Cs2KRhCl6 (Fm-3m), on the lattice of Cs2AgRhCl6; HSE; optical absorption threshold at 10 per micron: 5.177 eV; reflectance at 589 nm: 9.017 %; index of refraction at 589 nm: 1.858; optical extinction coefficient at a wavelength of 589 nm: 0.000; index of refraction at 193 nm: 2.043; optical extinction coefficient at a wavelength of 193 nm: 0.007
AlInIr$_{2}$Mg$_{2}$Ti$_{2}$ (P-4m2, tetragonal), biaxially strained by +1% in the (001) plane; LAK; optical absorption threshold at 10 per micron: 1.601 eV; reflectance at 589 nm: 57.15 %; index of refraction at 589 nm: 5.819; optical extinction coefficient at a wavelength of 589 nm: 2.797; index of refraction at 193 nm: 1.444; optical extinction coefficient at a wavelength of 193 nm: 2.355
GaInS$_{2}$Se (Cmc2$_{1}$, orthorhombic); r2SCAN+D3(BJ); optical absorption threshold at 10 per micron: 3.002 eV; reflectance at 589 nm: 24.14 %; index of refraction at 589 nm: 2.931; optical extinction coefficient at a wavelength of 589 nm: 0.007; index of refraction at 193 nm: 2.300; optical extinction coefficient at a wavelength of 193 nm: 2.096
In$_{5}$S$_{3}$Sb$_{3}$ (Pmm2, orthorhombic); r²SCAN; optical absorption threshold at 10 per micron: 1.908 eV; reflectance at 589 nm: 31.81 %; index of refraction at 589 nm: 3.455; optical extinction coefficient at a wavelength of 589 nm: 0.648; index of refraction at 193 nm: 1.087; optical extinction coefficient at a wavelength of 193 nm: 1.914
SrTiO3 (Imma); r²SCAN; optical absorption threshold at 10 per micron: 3.061 eV; index of refraction at 589 nm: 2.547; optical extinction coefficient at a wavelength of 589 nm: 0.000; index of refraction at 193 nm: 1.633; vs experiment: SrTiO3 (Pm-3m): refractive index 2.49
HSbTe$_{2}$ (C2/m, monoclinic); SCAN; optical absorption threshold at 10 per micron: 1.519 eV; reflectance at 589 nm: 48.37 %; index of refraction at 589 nm: 4.688; optical extinction coefficient at a wavelength of 589 nm: 1.992; index of refraction at 193 nm: 1.192; optical extinction coefficient at a wavelength of 193 nm: 1.314
Gd$_{2}$NbO$_{8}$Ta (P2, monoclinic); r²SCAN; optical absorption threshold at 10 per micron: 4.622 eV; reflectance at 589 nm: 14.97 %; index of refraction at 589 nm: 2.262; optical extinction coefficient at a wavelength of 589 nm: 0.000; index of refraction at 193 nm: 2.377; optical extinction coefficient at a wavelength of 193 nm: 1.010
potassium hexafluoroiodate (R-3m, rhombohedral); HSE; optical absorption threshold at 10 per micron: 5.045 eV; reflectance at 589 nm: 5.677 %; index of refraction at 589 nm: 1.626; optical extinction coefficient at a wavelength of 589 nm: 0.000; index of refraction at 193 nm: 0.353; optical extinction coefficient at a wavelength of 193 nm: 0.196
Ag$_{2}$Rb$_{2}$Se$_{4}$Zr (C222, orthorhombic); GGA-PBEsol; optical absorption threshold at 10 per micron: 2.566 eV; reflectance at 589 nm: 24.88 %; index of refraction at 589 nm: 2.984; optical extinction coefficient at a wavelength of 589 nm: 0.135; index of refraction at 193 nm: 1.966; optical extinction coefficient at a wavelength of 193 nm: 1.486
Ba$_{2}$GeS$_{3}$ (C2/c, monoclinic); rSCAN; optical absorption threshold at 10 per micron: 3.030 eV; reflectance at 589 nm: 22.14 %; index of refraction at 589 nm: 2.777; optical extinction coefficient at a wavelength of 589 nm: 0.000; optical extinction coefficient at a wavelength of 193 nm: 1.271
AgAlSe2 (P-4m2), +3% biaxial strain in the (001) plane, other dimensions held; HSEsol; optical absorption threshold at 10 per micron: 3.352 eV; reflectance at 589 nm: 19.92 %; index of refraction at 589 nm: 2.605; optical extinction coefficient at a wavelength of 589 nm: 0.130; index of refraction at 193 nm: 2.533; optical extinction coefficient at a wavelength of 193 nm: 1.671; vs experiment: unstrained AgAlSe2 (chalcopyrite, I-42d): refractive index 2.47
Hf$_{2}$O$_{6}$PbSr (Imm2, orthorhombic), biaxially strained by +1.5% in the (100) plane; HSE; optical absorption threshold at 10 per micron: 5.141 eV; reflectance at 589 nm: 12.82 %; index of refraction at 589 nm: 2.116; optical extinction coefficient at a wavelength of 589 nm: 0.000; index of refraction at 193 nm: 2.926; optical extinction coefficient at a wavelength of 193 nm: 0.998
tetragonal calcium tungsten oxide, strained +6.75% in shear between [110] and [001]; r²SCAN; optical absorption threshold at 10 per micron: 4.895 eV; reflectance at 589 nm: 12.97 %; index of refraction at 589 nm: 2.126; optical extinction coefficient at a wavelength of 589 nm: 0.000; index of refraction at 193 nm: 2.042; optical extinction coefficient at a wavelength of 193 nm: 0.785; vs experiment: unstrained CaWO4 (scheelite, I41/a): refractive index 1.918 (at 589 nm)
Li$_{2}$Na$_{2}$O$_{2}$S$_{2}$Ti (C2/m, monoclinic), at 12 GPa; HSE; optical absorption threshold at 10 per micron: 2.497 eV; reflectance at 589 nm: 22.78 %; index of refraction at 589 nm: 2.804; optical extinction coefficient at a wavelength of 589 nm: 0.232; index of refraction at 193 nm: 1.914; optical extinction coefficient at a wavelength of 193 nm: 1.004
CuBSSe (Cc), +0.8% biaxial strain in the (100) plane; HSE; optical absorption threshold at 10 per micron: 3.856 eV; reflectance at 589 nm: 21.81 %; index of refraction at 589 nm: 2.752; optical extinction coefficient at a wavelength of 589 nm: 0.000; index of refraction at 193 nm: 2.333; optical extinction coefficient at a wavelength of 193 nm: 1.771
SnPbSeTe (P4/nmm), -1.5% biaxial strain in the (001) plane; TASK; optical absorption threshold at 10 per micron: 1.090 eV; reflectance at 589 nm: 53.62 %; index of refraction at 193 nm: 0.841; optical extinction coefficient at a wavelength of 193 nm: 1.563
F$_{2}$HfTe (Pmmn, orthorhombic); GGA-PBEsol; optical absorption threshold at 10 per micron: 1.963 eV; reflectance at 589 nm: 38.77 %; index of refraction at 589 nm: 4.178; optical extinction coefficient at a wavelength of 589 nm: 0.695; index of refraction at 193 nm: 1.629; optical extinction coefficient at a wavelength of 193 nm: 1.769
Hf$_{2}$S$_{5}$SeTi (P3m1, trigonal), lattice parameters set to Hf$_{2}$SnS$_{5}$Se values; HSE06+D3(BJ); optical absorption threshold at 10 per micron: 2.253 eV; reflectance at 589 nm: 29.96 %; index of refraction at 589 nm: 3.378; optical extinction coefficient at a wavelength of 589 nm: 0.355; index of refraction at 193 nm: 2.295; optical extinction coefficient at a wavelength of 193 nm: 1.489
Fr2TeCl6 (Fm-3m), +0.8% biaxial strain in the (110) plane; GGA-PBEsol; optical absorption threshold at 10 per micron: 2.928 eV; reflectance at 589 nm: 15.30 %; index of refraction at 589 nm: 2.285; optical extinction coefficient at a wavelength of 589 nm: 0.000; index of refraction at 193 nm: 1.434; optical extinction coefficient at a wavelength of 193 nm: 0.137
BeMg$_{2}$SeTe$_{2}$ (Imm2, orthorhombic), under biaxial strain of +2.4% in the (010) plane, other dimensions fixed; HSEsol; optical absorption threshold at 10 per micron: 4.122 eV; reflectance at 589 nm: 17.92 %; index of refraction at 589 nm: 2.468; optical extinction coefficient at a wavelength of 589 nm: 0.000; index of refraction at 193 nm: 2.090; optical extinction coefficient at a wavelength of 193 nm: 2.383
IrBO3 (R-3c); HSE; optical absorption threshold at 10 per micron: 3.892 eV; reflectance at 589 nm: 13.76 %; index of refraction at 589 nm: 2.179; optical extinction coefficient at a wavelength of 589 nm: 0.000; index of refraction at 193 nm: 1.935
AlRbS$_{2}$ (Immm, orthorhombic); r²SCAN; optical absorption threshold at 10 per micron: 4.968 eV; reflectance at 589 nm: 10.70 %; index of refraction at 589 nm: 1.972; optical extinction coefficient at a wavelength of 589 nm: 0.000; index of refraction at 193 nm: 2.634; optical extinction coefficient at a wavelength of 193 nm: 1.233
AlIn$_{4}$P$_{4}$Sb (Imm2, orthorhombic); MS0; optical absorption threshold at 10 per micron: 2.309 eV; reflectance at 589 nm: 31.99 %; index of refraction at 589 nm: 3.567; optical extinction coefficient at a wavelength of 589 nm: 0.348; index of refraction at 193 nm: 1.318; optical extinction coefficient at a wavelength of 193 nm: 2.447
magnesium orthogermanate (C2/m, monoclinic), lattice parameters set to Mg$_{2}$SnO$_{4}$ values; TPSS (remark: doubtful: a control may not isolate what it is meant to, or may not be quite as described); optical absorption threshold at 10 per micron: 4.186 eV; reflectance at 589 nm: 9.898 %; index of refraction at 589 nm: 1.918; index of refraction at 193 nm: 2.184; optical extinction coefficient at a wavelength of 193 nm: 0.471; vs experiment: unstrained Mg2GeO4 (Fd-3m): refractive index 1.769 (powder, at 589 nm, grain immersion in white light)